DFT results

Cu₃LaO₆ (No. 123) by DFT (r2SCAN) -> mass density 6.28 g/cm3, energy above the lowest-energy combination of other phases 192 meV/atom, cohesive energy Ec 4.53 eV per atom, density of states at the Fermi level 0.55 per eV per atom
ScMg₃N₃ (No. 62) by DFT (r2SCAN) -> mass density 3.04 g/cm3, energy above the lowest-energy combination of other phases 241 meV/atom, cohesive energy Ec 4.40 eV per atom
AlZr₆Ge (No. 77) by DFT (r2SCAN) -> E_f -0.41 eV per atom
ZrN₂O₅ (No. 2) by r²SCAN+rVV10 -> mass density 3.26 g/cm3, energy above the lowest-energy combination of other phases 61 meV/atom, cohesive energy Ec 5.23 eV per atom
CaLa2IrO6 (P21/c) by r²SCAN+rVV10 -> mass density 7.40 g/cm3, energy above the lowest-energy combination of other phases 2 meV/atom, cohesive energy Ec 6.39 eV per atom
alpha-FeF₃ by r²SCAN+U -> incompressibility 24 GPa; vs lab value: bulk modulus 12 GPa (powder, high-pressure energy-dispersive X-ray diffraction)
Ru₂FeSc (No. 225) by DFT (r2SCAN) -> largest atomic magnetic moment 3.33 Bohr magnetons, Js 0.00 T, magnitude of the spin polarization at the Fermi level 0.00 %, energy of the lowest non-ferromagnetic order relative to the ferromagnetic state -26 meV per magnetic atom
WO₂ (No. 62) by r²SCAN+U -> E_f -1.86 eV per atom; vs lab value: WO2 (P21/c): formation enthalpy -134 kcal/mol